Calculations on MgBa₅S₆ (space group C2/m) with SevenNet-0 (machine-learned potential) (remark: without LO-TO splitting) yield a highest zone-center phonon of 238 cm⁻¹.
With r²SCAN, we obtain for CuSrLiF₆ (space group P312) (+0.75% uniaxial strain parallel to [11̄00]) (remark: without LO-TO splitting) a highest zone-center phonon of 518 cm⁻¹.
With LDA, we obtain for ZnLiRbF₆ (space group P312) (-0.75% uniaxial strain parallel to [0001]) (remark: without LO-TO splitting) a highest zone-center phonon of 505 cm⁻¹.
Calculations on In3Ga2P3Bi2 (space group R3m) with MACE-MPA-0 (machine-learned potential) (remark: without LO-TO splitting) yield a highest zone-center phonon of 358 cm⁻¹.
Calculations on CaSrBaF₆ (space group Imm2) with GGA-PBEsol (remark: without LO-TO splitting) yield a highest zone-center phonon of 344 cm⁻¹.
With GGA-PBEsol, we obtain for Ga₂InPdLa (space group I4̄m2) (same cell size and shape as LaPdHgGa₂) (remark: without LO-TO splitting) a highest zone-center phonon of 254 cm⁻¹.
With r²SCAN, we obtain for Y6Pd2LiAg3 (space group I4mm) (remark: without LO-TO splitting) a highest zone-center phonon of 330 cm⁻¹.
Calculations on La₄PAsSb₂ (space group P2/m) with r²SCAN (remark: without LO-TO splitting) yield a highest zone-center phonon of 205 cm⁻¹.
With PET-OMat-S (machine-learned potential), we obtain for AlIn₄NSb₄ (space group R3m) (remark: without LO-TO splitting) a highest zone-center phonon of 460 cm⁻¹.
Calculations on In₄CdP₄Se (space group R3m) ([11̄00], [112̄0] shear strain component = +2.4%) with GGA-PBEsol (remark: without LO-TO splitting) yield a highest zone-center phonon of 323 cm⁻¹.
Calculations on Cs₂KP (space group Fm3̄m) with r²SCAN (remark: without LO-TO splitting) yield a highest zone-center phonon of 121 cm⁻¹.
Calculations on Ti4RhPd (space group P4/mmm) (-1% biaxial strain in the (001) plane) with GGA-PBEsol (remark: without LO-TO splitting) yield a highest zone-center phonon of 327 cm⁻¹.
With r²SCAN, we obtain for TiSiO₄ (titanium orthosilicate) (space group I4₁/a) (remark: without LO-TO splitting) a highest zone-center phonon of 911 cm⁻¹.
With HSE06, we obtain for B2PSb (space group P-4m2) (on the lattice of B2PAs) (remark: without LO-TO splitting) a highest zone-center phonon of 835 cm⁻¹.
Calculations on Al₄In₂N₃P₃ (space group P3m1) with r²SCAN (remark: without LO-TO splitting) yield a highest zone-center phonon of 728 cm⁻¹.
With MACE-MPA-0 (machine-learned potential), we obtain for GaCuPt (space group P6₃/mmc) (remark: without LO-TO splitting) a highest zone-center phonon of 240 cm⁻¹.
Calculations on Ti₃Ge (space group Cmcm) with GGA-PBEsol (remark: without LO-TO splitting) yield a highest zone-center phonon of 290 cm⁻¹.
Calculations on FePO (space group P2₁/c) with r²SCAN (remark: without LO-TO splitting) yield a highest zone-center phonon of 687 cm⁻¹.
With r²SCAN, we obtain for RhAsSe (space group P2₁3) (biaxially strained by +1.5% in the (111) plane, cell otherwise fixed) (remark: without LO-TO splitting) a highest zone-center phonon of 263 cm⁻¹.
As measured, Si0.5Ge0.5 (diamond-type random alloy, Fd-3m) has a highest zone-centre phonon of 490 cm⁻¹ (film, 300 K, Raman scattering). Calculations on SiGe (space group R3̄m) with r²SCAN (remark: without LO-TO splitting) yield a highest zone-center phonon of 489 cm⁻¹.
Calculations on stannite Cu2ZnSiTe4 (space group I-42m) (at 1.5 GPa) with GGA-PBEsol (remark: without LO-TO splitting) yield a highest zone-center phonon of 355 cm⁻¹.
With PET-OMat-S (machine-learned potential), we obtain for Ti3NbNi2 (space group P4/mmm) (remark: without LO-TO splitting) a highest zone-center phonon of 291 cm⁻¹.
Calculations on GaCo₂Sc₃ (space group P4/mmm) with SevenNet-l3i5 (machine-learned potential) (remark: without LO-TO splitting) yield a highest zone-center phonon of 271 cm⁻¹.
With r²SCAN, we obtain for GaAuS₂ (space group R3̄m) (remark: without LO-TO splitting) a highest zone-center phonon of 443 cm⁻¹.
Calculations on Zn₂CuTa (space group P4mm) with PET-OMat-S (machine-learned potential) (remark: without LO-TO splitting) yield a highest zone-center phonon of 203 cm⁻¹.
With GGA-PBEsol, we obtain for CaCs₂Te₂ (space group Ibam) (remark: without LO-TO splitting) a highest zone-center phonon of 239 cm⁻¹.
Calculations on Ge2Pb5C (space group Pmm2) with HSE06 (remark: doubtful: it relaxed to a cell whose proportions differ from the given one's by over 8%; without LO-TO splitting) yield a highest zone-center phonon of 684 cm⁻¹.
With r²SCAN, we obtain for Sn₅Si₂C (space group P3m1) (at a pressure of 8 GPa) (remark: without LO-TO splitting) a highest zone-center phonon of 739 cm⁻¹.
With r²SCAN, we obtain for GaLiNiSr (space group R3m) (remark: without LO-TO splitting) a highest zone-center phonon of 411 cm⁻¹.
Measurements on HfS2 (P-3m1) find a highest zone-centre phonon of 336 cm⁻¹ (single crystal, Raman scattering). With GGA-PBEsol, we obtain for HfS₂ (hafnium disulphide) (space group Pbca) (remark: without LO-TO splitting) a highest zone-center phonon of 392 cm⁻¹.
Calculations on Ba6SiGeO2 (space group Imm2) (at 2 GPa) with LDA (remark: without LO-TO splitting) yield a highest zone-center phonon of 343 cm⁻¹.
Calculations on In₃CdBa (space group I4̄m2) with PET-MAD-S 1.6 (machine-learned potential) (remark: without LO-TO splitting) yield a highest zone-center phonon of 159 cm⁻¹.